Calculated properties

Ge3SiO8 [#3]
functional: DFT (PBE)
electron band mass: 0.25 m0

CoFe2Pt4Ni5 [Pmm2]
functional: DFT-LDA
net magnetization: 1.02 μB/atom

WMoS3Se [#8]
functional: PBE0@PBE
calculated direct gap E_g,dir: 2.856 eV

ε-hafnium dihydride [#139]
functional: DFT (PBEsol)
mean atomic volume: 8.5 Å3/atom
experiment: volume = 8.79 Å³/atom (diffraction)

Li6O2ClBr [#123], +2% biaxial strain in the (001) plane
functional: MACE-MPA-0 (machine-learned potential)
remark: without LO-TO splitting
highest-frequency Γ mode without LO–TO splitting: 572 cm⁻¹

ZnMnS2 [#156]
functional: DFT (PBE)
E_form: -0.64 eV atom⁻¹

La2SSe2 [#187]
functional: PET-OMat-S+D3(BJ) (machine-learned potential)
C44: 6.44 GPa
Poisson's ratio (Voigt–Reuss–Hill average): 0.396
longitudinal wave velocity of the polycrystalline aggregate: 3.771 km/s
S-wave velocity of the polycrystalline material: 1.564 km/s
θ_D from elastic constants: 162.8 K

PbTiSb2 [#160], -1.2% uniaxial strain along [0001]
functional: DFT (PBE)
mean atomic volume: 36.5 Å3/atom

Pb2STe [#129], at 3 GPa
functional: DFT (PBEsol)
mean atomic volume: 28.2 Å3/atom

In3GaN4 [#6], -2% biaxial strain in the (001) plane
functional: DFT (PBE)
calculated band gap E_g: 0.00 eV

CdHgZnTe3 [#44], +1.5% biaxial strain in the (001) plane
functional: r2SCAN meta-GGA
longest Te–neighbour distance in the first coordination sphere: 2.842 angstrom
strain component in the direction normal to (001): -1.934 %

WRu3O8 [#65]
functional: DFT (PBEsol)
calculated band gap E_g: 0.00 eV

B1 lanthanum monoselenide
functional: r2SCAN meta-GGA
D(E) averaged from about 0.2 eV below to about 0.2 eV above E_F: 0.592 states/eV per atom
mean magnitude of the group velocity on the Fermi surface: 7.019 10⁵ m/s

SnPbSi6 [R3m]
functional: GFN1-xTB (tight binding)
lowest q = 0 optical phonon frequency ν_opt (minus sign if imaginary): 26.15 cm⁻¹

wurtzite cuprous chloride [#186]
functional: PW91
remark: without LO-TO splitting
highest-frequency Γ mode without LO–TO splitting: 244 cm⁻¹
experiment: CuCl (F-43m): highest zone-centre phonon = 173 cm⁻¹ (single crystal, 80 K, Raman)

cubic Rb3Bi, +0.8% uniaxial strain along [110]
functional: r2SCAN meta-GGA
mass density: 4.221 g/cm3
mean distance to the closest neighbouring atom: 3.897 angstrom
distance from rubidium to the closest atom in its first coordination shell: 3.896 angstrom
longest Rb–neighbour distance in the first coordination sphere: 3.910 angstrom
mean strain normal to the load axis: -0.231 %
experiment: unstrained Rb3Bi (cubic, Fm-3m): density = 4.27 g/cm³ (X-ray density)